Calculations on Ni$_{2}$C in I4/mcm, No. 140 with LDA (VWN) yield a calculated E$_{gap}$ of 0.0 eV.
Calculations on OsO2 in P42/mnm with PBE (remark: doubtful) yield a near-Fermi-level density of states (DOS, window half-width ≈ 0.2 eV) of 0.502 states/eV per atom.
With PBEsol on HSE06 bands + spin-orbit coupling, we obtain for Al$_{2}$PSb in P-4m2, No. 115 (uniaxial [001] strain of -0.75%) an average μ$_{h}$ normal to the stress axis at room temperature of 712.3 cm2/V·s.
With PET-OMat-S (machine-learned potential), we obtain for BN in F-43m (+1.2% uniaxial strain along [110]) a V/N of 6 Å3/atom. Measurements on unstrained BN (F-43m) find a volume of 5.91 Å³/atom (diffraction).
With PBEsol, we obtain for ZrTa$_{3}$C$_{4}$ in Pm-3m, No. 221 a density of 12.49 g/cm3, a mean NN distance of 2.246 Å, an a of 4.493 Å, an average distance from Zr to its 6 nearest neighbors of 2.246 Å and an average distance from Ta to its 6 nearest neighbors of 2.246 Å.
Calculations on Ca$_{3}$TlCd$_{2}$ in P-3m1, No. 164 with PET-OMAD-S (machine-learned potential) yield a G$_{VRH}$ of 21.39 GPa, an isotropic Young's modulus in the Voigt–Reuss–Hill (VRH) scheme of 53.35 GPa, a max. Γ phonon freq. (computed cell) of 168.8 cm-1, an enthalpy of mixing ΔH$_{mix}$ from the Pm-3m end members CaTl and CaCd of -5.732 meV atom⁻¹, an isotropic Poisson ratio (VRH) of 0.247 and a polycrystalline P-wave velocity of 3.370 km s⁻¹.
With rev-vdW-DF2, we obtain for SrFI in P4/nmm, No. 129 a V/N of 27 Å3/atom.
Calculations on Nb$_{2}$AlC MAX phase in P6$_{3}$/mmc, No. 194 (uniaxial [0001] strain of +3.6%) with PET-OMAD-S (machine-learned potential) yield a strain energy per atom of 12.66 meV atom⁻¹ and a σ (uniaxial, tension positive) of 7.606 GPa.